- tetragonal GaInO3 (I4/mcm), at a pressure of 12 GPa: mBJ calculated smallest valence-to-conduction band gap at the same k-point 2.181 eV; vs expt.: GaInO3 (β-Ga2O3 type, C2/m) at ambient pressure: band gap 3.3 eV (approximate)
- spinel cadmium indate (Fd-3m): MACE-MPA-0 (machine-learned potential) lowest optical phonon frequency at Γ (imaginary shown as negative) 78.85 1/cm
- trigonal Ge2Ga2Se5 (P-3m1): rev-vdW-DF2 cell length a 3.837 angstrom, lattice parameter c 15.68 angstrom, density 5.647 g/cm3, mean nearest-neighbor separation 2.652 angstrom
- trigonal GeSi2 (P-3m1): GW (G0W0@PBE) calculated energy band gap 0.93 eV
- orthorhombic boron thiophosphate (BPS4) (I222), (001) biaxial strain, ε = +2.4%: rev-vdW-DF2 lowest optical phonon frequency at Γ (imaginary shown as negative) 83.56 1/cm
- stannite Cu2HgSiTe4 (I-42m): r2SCAN heat of formation -0.15 eV per atom
- tetragonal Co3Rh3MoTi (P4mm), (001) biaxial strain, ε = -0.8%: PET-OMat-S (machine-learned potential) average volume per atom 12.8 Å3/atom
- monoclinic SnGa2Cd3O8 (Cm): MACE-MPA-0 (machine-learned potential) B0 131 GPa
- B2 CdSc: PBEsol density 6.170 g/cm3, mean nearest-neighbor separation 3.019 angstrom, cell length a 3.486 angstrom, Cd-site bond length averaged over the 8 nearest neighbours 3.019 angstrom; vs expt.: a = 3.513 Å (CsCl type, 298 K)
- AgI (Fm-3m): GW (G0W0@LDA) calculated energy band gap 1.81 eV; vs expt.: AgI (cubic): band gap 2.8 eV
- Ti3SiO8 (C2/m), -2% biaxial strain in the (001) plane: PET-OMat-S+D3(BJ) (machine-learned potential) average volume per atom 9.6 Å3/atom
- monoclinic AlGa3P2As2 (Cm), -0.75% strain applied along the [001] axis: PBE lowest optical phonon frequency at Γ (imaginary shown as negative) 65.95 1/cm
- MgAl2SiO6 (P-3m1), +3% biaxial strain in the (0001) plane: LDA (VWN) electron effective mass 0.43 m₀
- trigonal AlGaSb2 (P3m1), under uniaxial strain of +1.5% in the [1-100] direction, other dimensions fixed: PET-OMat-S+D3(BJ) (machine-learned potential) E(ε) − E(0) 1.897 meV atom⁻¹, σ_uniaxial (tensile > 0) 1.380 GPa
- orthorhombic Sn2SiGeO8 (Pmmm), (001) biaxial strain, ε = +1%: PBEsol calculated smallest valence-to-conduction band gap at the same k-point 0.914 eV
- trigonal TiSiC2 (P3m1), (0001) biaxial strain, ε = +1.5%: PBEsol average volume per atom 11.8 Å3/atom
- rhombohedral FeVO3 (R32): PBE density of states within about 0.2 eV of the Fermi energy 0.864 states/eV per atom, spin polarization near the Fermi level 5.25 %, largest on-site spin moment 3.466 Bohr magnetons
- tetragonal Ru2ScKO6 (I-42m): SevenNet-l3i5 (machine-learned potential) average volume per atom 11.7 Å3/atom
- rhombohedral ZrTaSi2 (R-3m): MACE-MPA-0 (machine-learned potential) average volume per atom 17.9 Å3/atom
- Y2Ni2BiSb (R3m), +1.5% biaxial strain in the (0001) plane: PBEsol cell length a 4.542 angstrom, lattice parameter c 21.70 angstrom, density 8.044 g/cm3, mean nearest-neighbor separation 2.696 angstrom, minimum first-shell distance around Y 2.665 angstrom, maximum first-shell Y–neighbour separation r_max 3.210 angstrom
- trigonal ZnCdMgTe3 (P3m1): PBE+D3(BJ) hole eff. mass (directional harmonic avg.) 0.229 m₀
- GaCrS2Cl2, two-dimensional (2D) nanosheet: HSE06 net magnetization 0.50 μ_B/atom
- orthorhombic AlIn3As4 (Pmm2): PBEsol heat of formation -0.25 eV per atom
- orthorhombic ZrHf3Se8 (Amm2): SevenNet-0 (machine-learned potential) polycrystalline shear modulus in the Voigt-Reuss-Hill approximation 16.97 GPa, Hill Young's modulus EH 48.05 GPa, polycrystalline Poisson's ratio ν (Hill average) 0.416, speed of sound (longitudinal, polycrystalline) 3.990 km/s, transverse acoustic velocity vT in polycrystalline form 1.516 km/s, Debye temperature from elastic constants 178.5 K
- gallium(III) arsenide (GaAs), under uniaxial strain of +1.6% in the [110] direction, other dimensions fixed: bond-order (force field) (remark: without LO-TO splitting) highest Γ-point phonon frequency 300 1/cm; vs expt.: unstrained GaAs (F-43m): highest zone-centre phonon 267.5 cm⁻¹ (zone-centre TO phonon)
- orthorhombic LiPTeO6 (Imma): HSE06@PBE calculated smallest valence-to-conduction band gap at the same k-point 3.808 eV
- trigonal ditantalum boride (Ta2B) (P-3m1): MACE-MPA-0 (machine-learned potential) B0 276 GPa
- cubic MnCrLa2S6 (Fm-3m): MACE-MPA-0 (machine-learned potential) lowest optical phonon frequency at Γ (imaginary shown as negative) -151.4 1/cm
- CsCl-type MgTm: r2SCAN (remark: without LO-TO splitting) highest Γ-point phonon frequency 210 1/cm
- monoclinic SbNb2PO10 (Pm): r2SCAN P-site bond length averaged over the 6 nearest neighbours 1.892 angstrom
- Ge3Si3N8 (P-6), +2% biaxial strain in the (0001) plane: PBE lowest optical phonon frequency at Γ (imaginary shown as negative) 138.1 1/cm
- tetragonal Ru2CaSrO6 (I-42m): PBE net magnetization 0.38 μ_B/atom